DFT (PBEsol) run on WCrSi (space group I4/mmm) finished: net spin moment = 0.0 μB/atom
r2SCAN+U+rVV10 run on manganese molybdate (MnMoO₄) (space group R-3, rhombohedral) finished: volume = 14 Å³ per atom [observed: MnMoO4 (C2/m): volume = 14.23 Å³/atom (diffraction)]
r2SCAN meta-GGA run on NaSr2Co8Be6Si2 (space group P4/mmm) finished: bulk modulus K = 45 GPa
HSE06 with spin-orbit coupling where it matters, over all directions run on CaNdGa3O7 (space group P21) (remark: without spin-orbit coupling) finished: effective mass of electrons = 0.41 mₑ
HSE06 hybrid DFT run on potassium peroxide (K₂O₂) (space group Cmce, orthorhombic) finished: computed electronic band gap = 4.1 eV
HSE06 hybrid DFT run on LaBiO₂I₂ (space group P4mm, tetragonal) finished: computed electronic band gap = 2.3 eV
r2SCAN meta-GGA run on LaAg₂AlS₄ (space group I222, orthorhombic) finished: computed direct band gap = 0.98 eV
r2SCAN meta-GGA run on BiScTeO₆(11-24) slab (space group P-31c, trigonal) finished: specific surface energy = 1.0 J m-2
r2SCAN meta-GGA run on HfTi₂Ga (space group Cmcm, orthorhombic) finished: volume = 18 Å³ per atom
r2SCAN meta-GGA run on cadmium metaborate (CdB₂O₄) (space group P6₃, hexagonal) finished: volume = 9 Å³ per atom
r2SCAN meta-GGA run on Li₈Mg₃Zn₃S₁₀(010) slab (space group Pmm2, orthorhombic) finished: specific surface energy = 0.6 J m-2
r2SCAN+rVV10 run on Ba₇Zn₂In₄Sn₆Br₂ (space group R-3m, rhombohedral) finished: shear modulus μ = 21 GPa, E = 52 GPa
r2SCAN meta-GGA run on Ni3CuGa6 (space group P3m1) finished: formation energy per atom = -0.3 eV/atom
r2SCAN meta-GGA run on CaYFeNbO₆ (space group P2₁, monoclinic) finished: volume = 12 Å³ per atom
HSE06 hybrid DFT run on Ca₂TeSe (space group Pmmn, orthorhombic) finished: computed direct band gap = 2.34 eV, computed band gap with SOC = 2.14 eV
r2SCAN meta-GGA run on NiGeSb₂ (space group P2₁/c, monoclinic) finished: volume = 22 Å³ per atom